In2GeHfO7 [Cm] by GGA-PBEsol -> calculated minimum direct energy gap 2.490 eV
RbMnBi [P4/nmm] by LAK -> maximum spin magnetic moment on a single atom 4.361 μ_B [expt.: ordered moment = 4.24 μB (for Mn, at 4.2 K, by neutron diffraction, on a powder)]
W4S3Se5 [Cm], Cm-ordered, unlike-pair fraction 45% by PBE0@PBE -> calculated band gap 2.04 eV
Cd3S2Se [Cm] by r²SCAN -> unit-cell parameter a 15.57 Å, length of lattice vector b 4.226 Å, lattice parameter c 10.05 Å, density ρ 5.001 g/cm3, average nearest-neighbor distance 2.567 Å, interaxial angle β in the conventional cell 105.2 deg
SbI2, 2D form by GGA-PBE -> ΔE_f -0.01 eV atom⁻¹
CdSiMoO6 [P312] by GGA-PBEsol -> electron effective mass 1.12 m_0
In2GaS3 [Immm] by PET-OMat-S (machine-learned potential) -> mean atomic volume 22.0 A^3/atom
BaMnSb2 [I4/mmm] by GGA-PBE -> unit-cell parameter a 4.460 Å, lattice parameter c 24.54 Å, density ρ 5.930 g/cm3, average nearest-neighbor distance 3.050 Å, shortest Ba–neighbor distance in the first coordination shell 3.575 Å, longest Ba bond length in the first coordination shell 4.015 Å [expt.: a = 4.53, c = 24.34 Å (D023)]